wolframite-type MgMoO4 (P2/c), (110) surface, 3.6 Å film
functional: HISS
computed energy band gap: 6.05 eV
measured: bulk MgMoO4 (C2/m): band gap = 4.97 eV (single crystal, optical absorption edge)

monoclinic ordered CoNiSi1.5Ge2.5 (Cm, No. 8)
functional: HISS
DOS within ~0.4 eV of EF: 0.174 states/eV per atom